{"compound": "InGaS3", "space_group": "R3c", "system": "(11-20) surface, 12.7 Å film", "method": "r2SCAN+D3(BJ)-ATM", "E_vac − E_VBM [eV]": 6.93}
{"compound": "In5AlSb6", "space_group": "Cm", "method": "r2SCAN+D3(BJ)", "calculated largest gap near EF [eV]": 0.402, "calculated gap between the highest occupied and lowest unoccupied levels [eV]": 0.402}
{"compound": "PdGa5", "space_group": "I4/mcm, No. 140", "system": "Si_Ga center (2-fold site), 1-in-20 replacement", "method": "r2SCAN meta-GGA", "mean density of states in a window of roughly ±0.4 eV centred on EF [states/eV per atom]": 0.225}
{"compound": "zinc-blende SnGe(110) surface", "system": "d_slab = 6.5 Å, hydrogen termination", "method": "PBE+D3(BJ)", "E_vac − E_VBM [eV]": 4.60}
{"compound": "NbSn2", "space_group": "Fddd, No. 70", "method": "DFT-LDA", "mean density of states in a window of roughly ±0.4 eV centred on EF [states/eV per atom]": 0.543}
{"compound": "BiTaN2S", "space_group": "P-6m2, No. 187", "system": "neutral Vac_N center (4-fold site), 30-atom supercell, referenced to the pure elements", "method": "r2SCAN meta-GGA", "energy of formation [eV]": 0.36}
{"compound": "TiMoCo(010) surface", "space_group": "Ima2, No. 46", "system": "11.7 Å thick film", "method": "r2SCAN meta-GGA", "specific surface energy [J m-2]": 2.81}
{"compound": "YCu2Ge2", "space_group": "I4/mmm, No. 139", "method": "r2SCAN meta-GGA", "remark": "doubtful: it includes the strain energy of another functional's geometry", "heat of formation [eV/atom]": -0.56}
{"compound": "InGaSe2", "space_group": "P6_3mc, No. 186", "system": "ultrathin sheet, 2 layers thick", "method": "HSEsol", "calculated Eg^dir [eV]": 1.844}
{"compound": "α-B(0001) surface", "space_group": "R-3m, No. 166", "system": "12.5 Å thick film", "method": "DFT (PBE)", "calculated bandgap [eV]": 0.00, "measured": "bulk B (phase not stated): band gap 1.55 eV (298 K)"}
{"compound": "ZrTi3O8", "space_group": "Cmmm", "system": "neutral Ti vacancy (site 2 of 2), 24-atom cell, from the pure elements", "method": "SevenNet-l3i5 (machine-learned potential)", "energy of formation [eV]": 14.36}
{"compound": "HfTiSi2", "space_group": "Pmc21", "system": "(010) surface, 10.2 Å film", "method": "r2SCAN meta-GGA", "mean density of states in a window of roughly ±0.2 eV centred on EF [states/eV per atom]": 0.627}
{"compound": "CeZr3O8", "space_group": "Pm-3m, No. 221", "method": "DFT (PBE)", "bulk modulus B [GPa]": 218}
{"compound": "YBiO2Cl2", "system": "ultrathin sheet", "method": "DFT (PBE)", "remark": "doubtful: it includes the strain energy of another functional's geometry", "heat of formation [eV/atom]": -2.15}
{"compound": "SnGe7", "space_group": "Pmm2, No. 25", "system": "Ga_Sn center, 1-in-4 replacement", "method": "PET-OMat-S (machine-learned potential)", "ΔE_sub [eV]": -0.10}
{"compound": "Ga3P3H2", "space_group": "R3m, No. 160", "system": "ultrathin sheet, 1L", "method": "PET-OMat-S+D3(BJ) (machine-learned potential)", "heat of formation [eV/atom]": -0.18}
{"compound": "TaPbS2", "space_group": "P6_3/mmc, No. 194", "system": "In_Pb center, 1-in-8 replacement", "method": "DFT-LDA", "remark": "doubtful", "mean density of states in a window of roughly ±0.4 eV centred on EF [states/eV per atom]": 0.299}
{"compound": "MgAg2(001) surface", "space_group": "Immm, No. 71", "system": "4.4 Å thick film", "method": "DFT-LDA", "specific surface energy [J m-2]": 1.42}
{"compound": "TaNbO5", "space_group": "Pmc2_1, No. 26", "method": "DFT (PBEsol)", "calculated largest gap near EF [eV]": 2.570, "calculated gap between the highest occupied and lowest unoccupied levels [eV]": 2.570}
{"compound": "MoNbTe4", "space_group": "P-6m2", "method": "DFT-LDA", "mean density of states in a window of roughly ±0.4 eV centred on EF [states/eV per atom]": 0.460}
{"compound": "zinc-blende GaSb", "space_group": "F-43m, No. 216", "method": "DFT-LDA", "remark": "doubtful: the gap is so narrow that the bands may be crossed or inverted", "calculated bandgap [eV]": 0.10, "measured": "band gap 0.7 eV (zincblende, 300 K)"}
{"compound": "Ge3Si5", "space_group": "P3m1, No. 156", "method": "DFT (PBE)", "lattice constant a [angstrom]": 3.929, "c [angstrom]": 12.96}
{"compound": "CoSn2(101) surface", "space_group": "I4/mcm, No. 140", "system": "6.1 Å thick film", "method": "DFT (PBE)", "work function Φ [eV]": 4.30}
{"compound": "Ga3AsSb2", "space_group": "P3m1", "system": "(11-20) surface, 8.6 Å film", "method": "DFT (PBE)", "average nearest-neighbor distance ⟨dNN⟩ [angstrom]": 2.577, "film thickness measured between the outermost atomic centers [angstrom]": 7.253, "closest atom–atom distance [angstrom]": 2.460}